Simulation summary

| Crystal | Symmetry | Case | Theory | Remark | Result | experiment |
|---|---|---|---|---|---|---|
| SnSi2O6 | C2, no. 5 | - | PET-OMat-S (machine-learned potential) | - | volume 14.9 Å³/atom | - |
| AgAl3 | Cmmm, no. 65 | - | r2SCAN | - | density 4.816 g cm⁻³; nearest-neighbor distance averaged over all atoms 2.807 Å; length of lattice vector a 5.614 Å; lattice constant b 7.946 Å; lattice parameter c 2.919 Å; average nearest-neighbor distance at the 12-coordinate Al site 2.845 Å | - |
| TaNb3VN5 | R3m, no. 160 | under an applied pressure of 4 GPa | r2SCAN | - | D(E) averaged from about 0.2 eV below to about 0.2 eV above E_F 0.504 states/eV per atom | - |
| Ba2CuTe3 | P-6, no. 174 | - | PBEsol | doubtful: it includes the strain energy of another functional's geometry | formation energy from the elements -0.73 eV per atom | - |
| GaIn2BN4 | Cm, no. 8 | under an applied pressure of 4 GPa | SevenNet-l3i5 (machine-learned potential) | - | volume 12.0 Å³/atom | - |
| LiBS2 | P3m1, no. 156 | +2% strain along [0001], no Poisson relaxation | r2SCAN | - | electron band mass 0.39 m₀ | - |
| ordered Mg0.5Hg0.5S | P-4m2, no. 115 | - | HSE06@PBE | - | calculated VBM–CBM gap 2.12 eV | - |
| HfTa3Si2Ge2 | Pm, no. 6 | - | PBEsol | - | D(E) averaged from about 0.2 eV below to about 0.2 eV above E_F 0.542 states/eV per atom | - |
| AlB3N3P | Cm | - | LDA | - | volume 8.3 Å³/atom | - |
| BaSrHf2O6 | P4/mmm, no. 123 | [010] axis strained uniaxially by -2% | PBE+D3(BJ)-ATM | - | volume 14.2 Å³/atom | - |
| ordered MoS0.5Se1.5 | - | two-dimensional (2D) nanosheet, strained +0.75% along both in-plane axes | HSE06@PBE | doubtful | IP 5.43 eV | - |
| 2H-NbS2 | P6_3/mmc, no. 194 | under an applied pressure of 2 GPa | PBE+D3(BJ) | without LO-TO splitting | highest optical phonon frequency at Γ 407 cm^-1 | NbS2 (3-layer polytype, R3m) at ambient pressure: highest zone-centre phonon 450 cm⁻¹ (Raman spectroscopy) |
| antifluorite Li2O | - | biaxially strained by +1.2% in the (001) plane | rigid-ion Morse (force field) | - | volume 8.3 Å³/atom | unstrained Li2O (Fm-3m): volume 8.26 Å³/atom (diffraction) |
| ZrVN2 | R-3m, no. 166 | - | r2SCAN | - | volume 10.4 Å³/atom | - |
| GaAlNP | P3m1, no. 156 | biaxially strained by -2% in the (0001) plane | LDA | - | energy relative to the unstrained structure 9.907 meV/atom; mean in-plane stress σ_∥ (positive = tensile) -5.624 GPa | - |
| chalcopyrite CuBS2 | - | - | PBEsol | - | volume 13.7 Å³/atom | - |